With r2SCAN, we obtain for TiCoPtGa (space group I-4m2, No. 119) (pressurized to 8 GPa) a lattice constant a of 3.832 Å, a lattice constant c of 7.119 Å, a density of 11.81 g/cm³, a mean distance to the nearest neighbour of 2.615 Å, a shortest distance from Ga to its first shell of neighbours of 2.615 Å and a longest distance from Ga to its first shell of neighbours of 2.710 Å.
Calculations on IrN2 (space group P21/c) with PET-OMat-S (machine-learned potential) yield a volume of 9.4 Å³/atom.
With rev-vdW-DF2, we obtain for zinc-blende GaSb (space group F-43m) (+3.6% shear strain between [001] and [110]) (remark: without LO-TO splitting) a top optical phonon of 215 cm-1. Experimentally, GaSb (F-43m) has a highest zone-centre phonon of 226 cm⁻¹ (by Raman scattering, on a bulk sample).
With r2SCAN, we obtain for Zr4AlSiN2 (space group P-6m2, No. 187) a resistivity from phonons at 300 K (in the basal plane) of 29.77 μΩ cm, a resistivity from phonons at 300 K (along c) of 76.31 μΩ cm, an electron-phonon coupling constant λ of 0.573 and an electrons' mean free path at 300 K of 4.593 nm.
Calculations on Cs3RbS2 (space group P-4m2, No. 115) (pressurized to 1.5 GPa) with PBEsol (remark: without LO-TO splitting) yield a top optical phonon of 195 cm-1.
Calculations on Hf2VAu (space group P4/mmm) with PBEsol+DMFT yield a largest lasting moment of a d shell in the paramagnet of 0.883 μB, a largest instantaneous moment of a d shell of 2.050 μB and a mass enhancement of the quasiparticles of 1.513.
With PBEsol, we obtain for Al4P3As (space group Amm2, No. 38) an energy of formation of -0.53 eV/atom.
With sX-LDA, we obtain for CsRb2InBr3Cl (space group Pm) (+1.6% biaxial strain in the (001) plane, other dimensions held) a calculated band gap of 3.62 eV.
With MACE-MPA-0 (machine-learned potential), we obtain for Sr2Ru4Si3Ge (space group Amm2, No. 38) (pressurized to 10 GPa) a lowest optical phonon at the zone centre (negative if imaginary) of 110.3 cm⁻¹.
With PBEsol+DMFT, we obtain for Ni2Co3Pd (space group P-6m2, No. 187) a largest lasting moment of a d shell in the paramagnet of 1.277 μB, a largest instantaneous moment of a d shell of 1.772 μB and a mass enhancement of the quasiparticles of 2.874.
Calculations on SnSi3CGe3 (space group P3m1) with sX-LDA yield a density of states within about 0.2 eV of the Fermi level of 0.034 states/eV per atom.
With MACE-MPA-0 (machine-learned potential), we obtain for Ca3MgSe4 (space group Imm2) an energy of formation of -1.72 eV/atom.